DFT results

- triclinic NaYbP2S6 (P-1, no. 2): optB88-vdW volume per atom 22.3 Å³/atom
- zinc-blende AlP: HSEsol lattice constant a 5.454 Å [lab value: a = 5.46 Å (300 K)]
- hexagonal CeNi2Al3 (P6/mmm, no. 191): HSE06 hybrid DFT volume per atom 16.6 Å³/atom
- hcp Ho (P6_3/mmc, no. 194): rev-vdW-DF2 elastic stiffness coefficient c33 90.9 GPa, elastic stiffness coefficient c44 27.0 GPa, elastic stiffness coefficient c66 26.9 GPa [lab value: C33 = 81.1 GPa (hcp, 300 K), C44 = 25.92 GPa (α, hcp, single crystal, 300 K, adiabatic)]
- HfB2O5 (P21/c): r2SCAN0 polycrystalline shear modulus G 156 GPa, Young's modulus (isotropic average) 389 GPa, isotropic Poisson ratio ν 0.244, elastic stiffness coefficient c11 443 GPa, elastic stiffness coefficient c12 154 GPa, elastic stiffness coefficient c13 117 GPa
- natalyite (NaVSi2O6): LAK elastic stiffness coefficient c33 299 GPa, elastic stiffness coefficient c44 71.6 GPa, elastic stiffness coefficient c66 102 GPa
- Y3Al5O12 garnet: MS2 lattice constant a 11.998 Å [lab value: a = 12.002 Å (garnet)]
- Nb (Im-3m): BEEF-vdW lattice constant a 3.316 Å [lab value: a = 3.3 Å (293 K, X-ray diffraction)]
- tetragonal CuFeS2 (I-42d, no. 122): optB88-vdW (remark: in its own antiferromagnetic order) magnetic moment per atom 0.00 Bohr magnetons per atom
- orthorhombic CsGeB3O7 (Pna2_1, no. 33): revTPSS enthalpy of formation -2.23 eV atom⁻¹
- CsCl-type CsBr: HSE06 hybrid DFT calculated direct band gap 5.51 eV [lab value: band gap = 7.3 eV]
- Na2SO3 (P-3): r2SCANh enthalpy of formation -1.82 eV atom⁻¹ [lab value: formation enthalpy = -1100.8 kJ/mol (298 K)]
- CsCl-type LuIr: DFT-LDA site-resolved spin magnetic moment of Ir 0.00 Bohr magnetons
- Ba2CoWO6 (Fm-3m): r2SCAN+rVV10 (remark: in its own antiferromagnetic order) magnetic moment per atom 0.00 Bohr magnetons per atom [lab value: saturation moment per atom = 0.21 μB (in a saturating field, 1.6 K, pulsed-field magnetization)]
- Heusler Co2FeGa: LAK volume per atom 12.1 Å³/atom [lab value: volume = 11.80 Å³/atom (diffraction)]
- hexagonal La2O2S (P-3m1, no. 164), structure from r2SCAN relaxation: LC-ωPBE calculated energy band gap 9.18 eV
- orthorhombic AgIO3 (Pca2_1, no. 29): HSE06+D3 enthalpy of formation -0.22 eV atom⁻¹ [lab value: formation enthalpy = -171.21 kJ/mol]
- trigonal Rb2ZrF6 (P-3m1, no. 164): RPBE top Γ-point phonon frequency ν_max with the long-range dipole-dipole (LO-TO) correction 536 1/cm
- cubic EuB6 (Pm-3m, no. 221): r2SCAN+D4 volume per atom 10.1 Å³/atom [lab value: volume = 10.51 Å³/atom (diffraction)]
- orthorhombic CeNiC2 (Amm2, no. 38): BEEF-vdW enthalpy of formation -0.23 eV atom⁻¹
- 2H-MoSe2 (P6_3/mmc, no. 194), geometry from r2SCAN plus rVV10 nonlocal correlation: r2SCAN meta-GGA (remark: of the electrons alone, at long wavelengths) RI 3.59, linear birefringence 1.40 [lab value: refractive index = 4.83 (2H, at 750 nm, Kramers-Kronig reflectivity), size of the birefringence = 1.44 (layered, uniaxial, at 1550 nm, optically negative, spectroscopic ellipsometry)]
- monoclinic CoP2 (P2_1/c, no. 14): HSE06+D3 lattice constant a 5.434 Å, b 5.445 Å, lattice constant c 5.495 Å, lattice angle β 115.98 ° [lab value: a = 5.55, b = 5.54, c = 5.61 Å (powder, on the paper's own axes)]
- rock-salt NiO: PBEsol, at 300 K with vibrations, on the crystal relaxed again in that volume per atom 8.9 Å³/atom [lab value: volume = 9.08 Å³/atom (diffraction)]
- orthorhombic Al2W3O12 (Pbcn, no. 60): revPBE+D3 (remark: D3 may have made this false; the highest of several in any direction) zone-center LO phonon frequency 1031 1/cm